Simulation summary

CdTe<sub>5</sub> [P2/m] / PBEsol / D<sub>calc</sub>: 6.881 g/cm3 / average nearest-neighbour interatomic distance: 2.984 Å / unit-cell parameter a: 4.251 Å / b-axis lattice constant: 6.139 Å / length of lattice vector c: 7.250 Å / β (conventional cell): 106.8 degrees
BaAg<sub>2</sub>GeS<sub>2</sub>Te<sub>2</sub> [C2] / LDA / average volume per atom: 26 Å3/atom
rhombohedral Al4TeSeS2 [R3m], pressurized to 2 GPa / vdW-DF3-opt2 / average volume per atom: 23 Å3/atom
TaPt<sub>3</sub>Zn<sub>2</sub> [P4/mmm], at the lattice parameters of VPt<sub>3</sub>Zn<sub>2</sub> / r²SCAN-L / density of electronic states g(E) within roughly 0.2 eV on either side of the Fermi level: 0.331 states/eV per atom
Ti<sub>2</sub>Ru<sub>3</sub>P<sub>2</sub> [R3m] / LDA (remark: doubtful: it includes the strain energy of another functional's geometry) / heat of formation: -0.8 eV/atom
ZnCd<sub>4</sub>S<sub>2</sub>Se<sub>3</sub> [R3m], +2% (0001) biaxial strain, out-of-plane dimension fixed / HSE06 (remark: without LO-TO splitting) / highest-frequency Γ mode without LO–TO splitting: 285 cm⁻¹
Li7P [Fm-3m] / r2SCAN / average volume per atom: 17 Å3/atom
Ir<sub>3</sub>P<sub>3</sub>I<sub>5</sub>Cl [P31m] / rVV10 / G<sub>VRH</sub>: 18.84 GPa / Hill-averaged Young's modulus: 49.50 GPa / single-crystal elastic constant C11: 108.5 GPa / single-crystal elastic constant C12: 34.68 GPa / single-crystal elastic constant C13: 21.31 GPa / single-crystal elastic constant C33: 54.18 GPa
cubic barium fluoride [Fm-3m], fluorite (C1) input geometry / BLYP / average volume per atom: 21 Å3/atom [measured: volume 19.86 Å³/atom (diffraction)]
BaO [P42/mnm] / PBEsol / min. optical phonon freq. at Γ (imag. as negative): 28.38 cm⁻¹
LaH<sub>2</sub>I [R-3m] / TASK / calculated direct band gap: 3.709 eV
Al<sub>4</sub>PtNi [Cmmm] / r2SCAN / K<sub>0</sub>: 141 GPa
Ag2CdSiSe4 [I-42m] / MS2 (remark: doubtful: it includes the strain energy of another functional's geometry) / heat of formation: -0.3 eV/atom
MgCdHgTe<sub>3</sub> [Cm] / PET-MAD-S 1.6+D3(BJ) (machine-learned potential) / average volume per atom: 34 Å3/atom
Nb<sub>2</sub>PtNi [I4/mmm] / HSE06 / min. optical phonon freq. at Γ (imag. as negative): 135.7 cm⁻¹
orthorhombic SrCuO<sub>2</sub>, at a pressure of 5 GPa / r2SCAN / average volume per atom: 14 Å3/atom
MnGa<sub>2</sub>In<sub>6</sub> [P-62m] / HSE06 (remark: doubtful) / spin polarization around the Fermi energy: -21.97 %
NbRh [P2/m], at a pressure of 6 GPa / r2SCAN / unit-cell parameter a: 4.825 Å / b-axis lattice constant: 2.815 Å / length of lattice vector c: 6.959 Å / D<sub>calc</sub>: 10.63 g/cm3 / average nearest-neighbour interatomic distance: 2.720 Å / smallest first-neighbour distance of rhodium: 2.712 Å
Sr<sub>2</sub>CuO<sub>4</sub> [I4/mmm], at a pressure of 8 GPa / PET-MAD-S 1.6 (machine-learned potential) (remark: without LO-TO splitting) / highest-frequency Γ mode without LO–TO splitting: 640 cm⁻¹
LiMoOsGa [F-43m] / r2SCAN (remark: without LO-TO splitting) / highest-frequency Γ mode without LO–TO splitting: 443 cm⁻¹
sodium hexafluorotantalate [P4<sub>2</sub>/mcm] / r2SCAN (remark: without LO-TO splitting) / highest-frequency Γ mode without LO–TO splitting: 691 cm⁻¹
La<sub>2</sub>Ir<sub>3</sub>Ge [R-3m] / HSE06 / calculated band gap: 0.0 eV
orthorhombic zinc silicon nitride [Pna2<sub>1</sub>] / r²SCAN+D3(BJ)-ATM / average ε<sub>∞</sub>: 4.793 / zero-frequency electronic refractive index (directional average): 2.189 [measured: ZnSiN2 (Pna21): refractive index 2.18 (film, at 676.4 nm, in the basal plane, TM guided mode, assumed to be n_y)]
VMnAl [I4mm] / MACE-MPA-0 (machine-learned potential) (remark: without LO-TO splitting) / highest-frequency Γ mode without LO–TO splitting: 343 cm⁻¹
HgMg<sub>3</sub>O<sub>4</sub> [P-4m2] / AM05 / electron effective mass: 0.28 m₀
ZrSiC2 [P3m1], at 5 GPa / PBEsol / min. optical phonon freq. at Γ (imag. as negative): 163.7 cm⁻¹ / directionally averaged lattice thermal conductivity κ<sub>L</sub> at room temperature: 37.13 W/mK / phonon thermal conductivity κ<sub>ph</sub> in the plane normal to c at room temperature: 46.00 W/mK / lattice thermal conductivity parallel to c (300 K): 19.39 W/mK / κ<sub>l</sub>,avg (300 K, no isotope scattering): 39.11 W/mK
orthorhombic silicon disulfide / r²SCAN+D3(BJ) / average volume per atom: 24 Å3/atom [measured: volume 24.96 Å³/atom (diffraction)]
PbSi<sub>8</sub>C [R3m] / PET-OMat-S (machine-learned potential) / heat of formation: 0.4 eV/atom
TaGeAs [I4mm] / optB88-vdW / min. optical phonon freq. at Γ (imag. as negative): 140.8 cm⁻¹
SrRu<sub>2</sub>GeAs [I4mm], +3% (001) biaxial strain / PET-OMat-S (machine-learned potential) (remark: without LO-TO splitting) / highest-frequency Γ mode without LO–TO splitting: 244 cm⁻¹
Ru2Si3 [I4/mmm] / PBEsol / density of electronic states g(E) within roughly 0.2 eV on either side of the Fermi level: 0.776 states/eV per atom / spin polarization around the Fermi energy: -12.42 % / largest local spin magnetic moment μ<sub>spin</sub>: 0.264 Bohr magnetons / Drude plasma energy ħω_p averaged over directions: 4.485 eV / ħω_p,ab: 4.446 eV / Drude plasma energy ħω_p along the c axis: 4.562 eV
InGa<sub>3</sub>AlAs<sub>2</sub>Sb<sub>3</sub> [Cm], at a pressure of 6 GPa / HSE06 / calculated direct band gap: 1.397 eV